## wurtz-stannite CdLi2GeS4
BLYP results
unit-cell parameter a: 7.980 Å
lattice constant b: 6.994 Å
c-axis lattice parameter: 6.563 Å
measured: a = 7.737, b = 6.85, c = 6.369 Å (single crystal, 295 K, single-crystal X-ray diffraction, on the paper's own axes)

## Pb2VO2(SeO3)2Cl in P21
SCAN results
unit-cell parameter a: 8.375 Å
lattice constant b: 5.284 Å
c-axis lattice parameter: 10.722 Å
β: 111.99 °
measured: a = 8.333, b = 5.317, c = 10.71 Å (single crystal, 293 K, single-crystal X-ray diffraction, on the paper's own axes)